MACE-MPA-0 (machine-learned potential) predicts that Ca3Ni7Si2 [R-3m, #166] has a Voigt–Reuss–Hill shear modulus of 42.26 GPa, a VRH-averaged elastic modulus E of 109.3 GPa, a C11 of 139.0 GPa, a C12 of 54.39 GPa, a C13 of 60.37 GPa and a C33 of 170.2 GPa.
HSEsol gives a (010)-oriented surface of ordered Mg0.5Cd0.5O [Pmmn, #59] (9.0 Å film) a calculated direct band gap of 2.954 eV.
optB88-vdW predicts that Ta substituting for Sc in LaSc2Ga2 [I4/mmm] (1 in 10) (remark: doubtful: it includes the strain energy of another functional's geometry) has a substitution energy E_sub of 1.08 eV.
HSE06 predicts that a neutral K vacancy in K2Te5 [C2/m] (28-atom cell, K-rich) (remark: doubtful: it includes the strain energy of another functional's geometry) has a defect formation energy of 2.79 eV.
PBEsol gives a (010)-oriented surface of HfSe2SnTe2 [C2/m, #12] (7.7 Å film) a mean nearest-neighbor separation of 2.645 Å, a slab thickness d between the centres of the outermost atoms of 7.881 Å and a shortest interatomic distance d_min of 2.477 Å.
HSE06 predicts that Vac_Sc^× in AgPt2Sc [I4/mmm, #139] (32-atom cell) has a near-Fermi-level density of states (DOS, window half-width ≈ 0.4 eV) of 0.279 states/eV per atom.
r2SCAN+D3(BJ)-ATM predicts that Be_Cu in stannite CdCu2Se4Sn (1 in 10) (remark: doubtful: it includes the strain energy of another functional's geometry) has a substitution energy E_sub of -0.16 eV.
PBEsol gives CuO4Pr2 [I4/mmm, #139] a near-Fermi-level density of states (DOS, window half-width ≈ 0.2 eV) of 1.949 states/eV per atom, a spin polarization near the Fermi level of 96.42 % and a highest spin magnetic moment among all atomic sites of 1.663 Bohr magnetons. Experiment gives it an ordered moment of 0.4 μB (for Cu, neutron diffraction).
optPBE-vdW predicts that Vac_O^× in BrI2NbO [C2, #5] (30-atom cell) has a total spin magnetic moment of the cell of 2 Bohr magnetons.
PET-OMAD-S (machine-learned potential) predicts that a (0001)-oriented surface of Mo3V4 [R-3m, #166] (18.6 Å film) has a surface formation energy of 3.06 J m-2.
r2SCAN+SOC gives IrPt [P4/nmm, #129] a near-Fermi-level density of states (DOS, window half-width ≈ 0.2 eV) of 1.045 states/eV per atom and a Fermi velocity averaged over the Fermi surface of 4.291 10⁵ m/s.
PET-OMat-S (machine-learned potential) predicts that a neutral Sr vacancy in SrGaSi [I41md] (30-atom cell, from the pure elements) has a defect formation energy of 2.65 eV.
r2SCAN+rVV10 predicts that Zn_Ni in LaNiP [P6_3/mmc, #194] (1 in 12) has a substitution energy E_sub of 0.57 eV.
r2SCAN predicts that Hf2V3W4 [Immm] has a near-Fermi-level density of states (DOS, window half-width ≈ 0.4 eV) of 0.968 states/eV per atom and an alloy formation enthalpy from the I4/mmm parent compounds Hf5W4 and V5W4 of 38.02 meV atom⁻¹.
r2SCAN predicts that Vac_P^× in InNaP [C2/m, #12] (36-atom cell, from the pure elements) (remark: doubtful) has a defect formation energy of 1.74 eV.
TASK gives a (100)-oriented surface of Mg2N3Ta [Cmc2_1, #36] (10.1 Å film) an EA of 0.67 eV.
r2SCAN+D3(BJ) gives a neutral N vacancy (next to 4 In) in In3AlN4 [Pmm2] (32-atom cell, from the pure elements) a defect formation energy of 1.89 eV.
HSE06 gives a (110)-oriented surface of chalcopyrite CuGaTe2 (6.4 Å film) a calculated direct band gap of 1.228 eV. When bulk CuGaTe2 (chalcopyrite, I-42d) is measured, the band gap is 1.23 eV.
LDA predicts that CaCuSbSr [I-4m2, #119] has an average volume per atom of 25.6 Å^3/atom.
r2SCAN-L gives Se2SnZn [P6_3mc, #186] a calculated energy band gap of 0.80 eV.
SCAN+rVV10 predicts that Cr2O8PbTl2 [R-3m, #166] has a calculated widest DOS gap near the Fermi level EF of 2.275 eV and a calculated ε(lowest unoccupied) − ε(highest occupied) of 2.275 eV.
optPBE-vdW predicts that the (110) surface of Mn5FeCo4 [P4/mmm] (7.9 Å film) has a near-Fermi-level density of states (DOS, window half-width ≈ 0.2 eV) of 1.495 states/eV per atom, a spin polarization near the Fermi level of 17.27 % and a highest spin magnetic moment among all atomic sites of 3.266 Bohr magnetons.
HSE06 gives C2SiTi [Pmc2_1, #26] a calculated widest DOS gap near the Fermi level EF of 1.395 eV and a calculated ε(lowest unoccupied) − ε(highest occupied) of 1.395 eV.
PET-OMat-S (machine-learned potential) gives P_i^× in AlAs4Ga5P2 [P3m1, #156] (36-atom cell, from the pure elements) a defect formation energy of 2.64 eV.